Simulation summary

At the PBEsol level, monoclinic Sr2Zr3N5 (P2_1/m, #11) shows a net magnetic moment μ of 0.00 μB per atom.

At the r2SCAN level, hexagonal Zr2IrAl3 (P6_3/mmc, #194) shows an rms Fermi velocity of 3.54 10⁵ m/s, a plasma energy along the a direction of 2.18 eV, an ωp,b of 2.18 eV and a c-axis plasma frequency of 4.40 eV.

At the r2SCAN level, monoclinic Ag2Al2TeS3 (C2, #5) shows a compression modulus of 60 GPa.

At the r2SCAN level, trigonal Ag4TiSiS6 (P3, #143) shows a cell volume per atom of 19.2 Å³ per atom.

According to PBEsol, orthorhombic Ce2MnN3 (Immm, #71) has a modulus of rigidity (G) of 108 GPa and a Young's modulus of 272 GPa.

At the a learned potential, on a structure that the potential relaxed and DFT didn't level, tetragonal SnClF3 (I4_1/a, #88) shows a volume of the MLFF-optimized structure without DFT optimization of 21.58 Å³ per atom, a ΔEf with both energy and relaxation from an ML potential instead of DFT of -2.189 eV per atom and a MLIP energy above competing phases (MLIP-relaxed structure, no DFT relaxation) of 53 meV atom⁻¹.

At the r2SCAN level, ZnBeSe2 (Pna21) shows a ρ_calc of 4.88 g/cm3, an E_hull (compound itself excluded from the hull) of 13 meV atom⁻¹ and a cohesive energy of the solid of 3.46 eV per atom.

At the HSE06, as a correction to r²SCAN+rVV10 level, the (001) surface of Cs3Be2AsS2 (C2/m) shows a HSE06-calculated ionization energy (IE) of 1.87 eV and an EA (HSE06, most stable surface) of -0.78 eV.

At the r²SCAN+rVV10 level, tetragonal ScTe (scandium monotelluride) (P4/nmm, #129) shows a modulus of rigidity (G) of 34 GPa and a Young's modulus of 87 GPa.

At the r2SCAN level, ScPd3 (P63/mmc) shows a modulus of rigidity (G) of 52 GPa and a Young's modulus of 142 GPa.

At the r2SCAN level, triclinic Cu2InAlSe3S (P1, #1) shows a ρ_calc of 5.04 g/cm3, an E_hull (compound itself excluded from the hull) of 25 meV atom⁻¹ and a cohesive energy of the solid of 3.73 eV per atom.

According to r2SCAN, cubic ZnAl3(100) (Pm-3m, #221) has an E_surf of 1.01 J m-2.

At the r2SCAN level, orthorhombic Ti7N8(010) (Fmm2, #42) shows an E_surf of 1.36 J m-2.

According to r2SCAN, trigonal Sr2Pd12P7 (P-3, #147) has a heat of formation of -0.68 eV per atom.

At the HSE06+D3 level, orthorhombic InO(OH) (indium oxyhydroxide) (Pmn2_1, #31) shows a computed smallest valence-to-conduction band separation at the same k-point of 3.71 eV, a computed band-gap energy (incl. SOC) of 3.71 eV, a ρ_calc of 6.26 g/cm3 and an E_hull (compound itself excluded from the hull) of -4 meV atom⁻¹. Experiment gives it an optical gap of 3.7 eV (at an unstated temperature, by diffuse reflectance, on a powder) and a density of 6.25 g/cm³ (X-ray density).

At the r2SCAN level, tetragonal MgZnSe2 (P-4m2, #115) shows a heat of formation of -1.14 eV per atom.

At the r2SCAN level, monoclinic Co3Ir (P2/c, #13) shows a modulus of rigidity (G) of 94 GPa and a Young's modulus of 249 GPa.

According to HSE06, monoclinic GaAl3O6 (P2_1/c, #14) has a computed smallest valence-to-conduction band separation at the same k-point of 5.95 eV, a computed band-gap energy (incl. SOC) of 5.78 eV, a ρ_calc of 4.27 g/cm3 and an E_hull (compound itself excluded from the hull) of 11 meV atom⁻¹. Experimentally, GaAl3O6 (alloy, R-3c) has a band gap of 7.88 eV (film, XPS energy-loss onset).

According to r2SCAN, cristobalite-type boron phosphate has a ρ_calc of 2.79 g/cm3, an E_hull (compound itself excluded from the hull) of -185 meV atom⁻¹ and a cohesive energy of the solid of 5.97 eV per atom. Measurements on BPO4 (I-4) find a density of 2.76 g/cm³ (high-cristobalite type, flotation).

At the r²SCAN+rVV10 level, La2Pt2In (P4/mbm) shows a modulus of rigidity (G) of 33 GPa and a Young's modulus of 88 GPa.

At the r²SCAN+rVV10 level, trigonal CoSc2SbI2 (P3m1, #156) shows a heat of formation of -1.04 eV per atom.

At the r2SCAN level, orthorhombic Fe5Al6(114) (Immm, #71) shows an electron work function of 4.34 eV.

According to r2SCAN, rhombohedral Tb6Mg22Zr (R3m, #160) has a heat of formation of -0.04 eV per atom.

According to r²SCAN with the RPA's correction, a neutral vacant nitrogen site in hexagonal ZrMo3N6 (P6_3/mcm, #193) has a N vacancy formation energy with RPA correction of 0.13 eV.

According to r2SCAN, interstitial H in CoCuBeSi (F-43m) has a M_tot(host cell + one H atom) − M_tot(host cell) of 2.61 Bohr magnetons.

According to r²SCAN+rVV10, a neutral In vacancy in LiCuIn2S4 (I-4) has a change in total supercell magnetisation on introducing a vacancy of 2.9 Bohr magnetons.

At the r2SCAN level, triclinic Sr2PbHfSi2O10 (P-1, #2) shows a net magnetic moment μ of 0.00 μB per atom.

At the r2SCAN level, tetradymite-type Bi2TeSe2 shows a ρ_calc of 7.25 g/cm3, an E_hull (compound itself excluded from the hull) of 41 meV atom⁻¹ and a cohesive energy of the solid of 2.72 eV per atom. As measured, it has a density of 7.94 g/cm³ (skippenite, calculated from X-ray cell).

At the r2SCAN level, trigonal Ta6Au2C3 (P-3m1, #164) shows a ρ_calc of 15.78 g/cm3, an E_hull (compound itself excluded from the hull) of 31 meV atom⁻¹, a cohesive energy of the solid of 7.53 eV per atom and a D(EF) of 0.42 per eV per atom.

At the r2SCAN level, the (01-11) surface of CaZn2N2 (P-3m1) shows an E_surf of 0.94 J m-2.

According to r2SCAN, tetragonal Zr4BN(001) (P-4m2, #115) has an electron work function of 3.21 eV.

According to r2SCAN, LiGaGeO4 (R3) has a self-trapping energy EST of a hole of 0.84 eV and a STH level depth of 2.07 eV.